{"compound": "SnMgNa₂", "space_group": "P6₃/mmc", "system": "-1% [0001] uniaxial strain", "method": "PBE+D3", "calculated energy band gap [eV]": 0.0}
{"compound": "rock-salt YAs", "method": "DFT (PBEsol)", "volume [Å³/atom]": 24, "experimental value": "volume = 24.21 Å³/atom (diffraction)"}